Calculated properties

Crystal & Space group & Case & experimental value & Method & Remark & Result \\
\hline
Tl2Au2Se3S & Amm2 & +2.4% uniaxial strain along [010], other dimensions held & - & hybrid DFT (HSE06) & doubtful & theoretical direct gap E_g,dir 1.292 eV \\
monoclinic Cu₂SiS₃ & Cc, #9 & under uniaxial strain of +1.2% in the [001] direction & unstrained Cu2SiS3 (Cc): band gap = 2.56 eV (powder) & DFT (r2SCAN) & - & theoretical direct gap E_g,dir 1.509 eV \\
epsilon-Bi₂O₃ & Pccn, #56 & biaxially strained by +1.5% in the (100) plane & unstrained Bi2O3 (β, tetragonal, P-421c): band gap = 2.58 eV & hybrid DFT (HSE06) & - & theoretical direct gap E_g,dir 3.285 eV; strain energy per atom 2.143 meV per atom; average in-plane stress (tensile positive) 1.152 GPa \\
RbAgBr2 & P4/nmm & on the lattice of CsAgBr2 & - & DFT (r2SCAN) & - & theoretical direct gap E_g,dir 2.687 eV \\
SnSi₁₁ & P4̄m2, #115 & same cell size and shape as GeSi₁₁ & - & hybrid DFT (HSE06) & - & theoretical direct gap E_g,dir 0.804 eV \\
ordered Ga₀.₂₅Al₀.₇₅N & P4̄3m, #215 & ε_biax = +1.5% in the (001) plane, all other strains zero & Ga0.25Al0.75N (alloy, wurtzite, P63mc): band gap = 5.25 eV (film, 300 K, deep-UV photoluminescence) & evGW0@r2SCAN & - & theoretical direct gap E_g,dir 4.944 eV \\
KTlGeCl₆ & F4̄3m, #216 & - & - & DFT (r2SCAN) & - & theoretical direct gap E_g,dir 2.356 eV \\
ordered Cs₀.₅K₀.₅Cl & R3̄m, #166 & - & - & SCAN0 & - & theoretical direct gap E_g,dir 5.460 eV \\
ordered RbCl₀.₂₅Br₀.₇₅ & Pm3̄m, #221 & - & - & hybrid DFT (HSE06) & - & theoretical direct gap E_g,dir 5.522 eV \\
CH₂N₄ & P1, #1 & at 6 GPa & - & HISS & - & theoretical direct gap E_g,dir 7.030 eV \\
NaMg₂AlSe₄ & I4̄2m, #121 & same cell size and shape as NaMg₂AlS₄ & - & HSE12s & - & theoretical direct gap E_g,dir 4.002 eV \\
ScGaAlN₃ & Imm2, #44 & - & - & hybrid DFT (HSE06) & - & theoretical direct gap E_g,dir 3.366 eV \\
KLi2F3 & Immm & +0.8% biaxial strain in the (010) plane & - & GW (G0W0@HSE06) & - & theoretical direct gap E_g,dir 11.81 eV \\
NaLiCdO₂ & P3m1, #156 & biaxially strained by +1.5% in the (112̄0) plane & - & r2SCANh & - & theoretical direct gap E_g,dir 2.175 eV \\
Ga₂AlAs₃ & I4̄m2, #119 & at 0.5 GPa & - & BEEF-vdW & - & theoretical direct gap E_g,dir 0.634 eV \\
SrPtTeO₆ & P312, #149 & ε_biax = -4.5% in the (0001) plane, all other strains zero & - & vdW-DF3-opt1 & - & theoretical direct gap E_g,dir 2.804 eV \\